revPBE run on InAlPAs (space group R3m), (11-20) surface, 4.1 Å film (remark: doubtful: it includes the strain energy of another functional's geometry) finished: surface energy γ = 0.37 J m⁻²
GGA-PBEsol run on monoclinic C4Hf3Ti (space group C2/m), Hf(Ti)⁰, 32-atom simulation cell, with respect to the elemental phases finished: defect formation energy = -0.34 eV
r2SCAN meta-GGA run on L11 CuNi(10-10), t_film = 6.4 Å finished: work function = 4.78 eV
optB86b-vdW run on monoclinic IrNi3Pd2Pt2Si4 (space group Pm) (remark: doubtful: it includes the strain energy of another functional's geometry) finished: mixing energy relative to Pt3Pd2Ni3Si4 and Ir3Pd2Ni3Si4 in the Pm structure = -11.19 meV per atom
rigid-ion Morse (force field) run on GeSiO4 (space group Cmmm), (100) surface, 15.3 Å film finished: surface energy γ = 2.00 J m⁻²
DFT-LDA run on C16 RhZr2(101), t_film = 10.5 Å finished: work function = 3.97 eV
vdW-DF-cx run on rhombohedral antimony selenide, V(Se)⁰ (6-fold site), 35-atom host supercell finished: computed highest occupied to lowest unoccupied eigenvalue gap = 0.000 eV
DFT-LDA run on trigonal CoNi2(0001) (space group P-3m1), t_film = 6.0 Å finished: work function = 4.97 eV
SevenNet-0 (machine-learned potential) run on cubic silver arsenate (space group P-43n) finished: atomic volume = 15.2 A^3/atom; vs experimental value: volume = 14.31 Å³/atom (diffraction)
GGA-PBEsol run on monoclinic Ge2SSe3 (space group C2) finished: average distance between Se and its 2 nearest neighbours = 2.373 angstrom, average distance between S and its 2 nearest neighbours = 2.241 angstrom
revPBE run on manganese monoboride, (001) surface slab, approx. thickness 8 Å, Fe instead of the outermost Mn finished: mean density of states in a window of roughly ±0.2 eV centred on EF = 0.620 states/eV per atom, spin polarization around the Fermi energy = 6.19 %, largest on-site spin moment = 2.281 Bohr magnetons
DFT-LDA run on YScGa2N4 (space group P2/m) finished: E_f = -1.19 eV per atom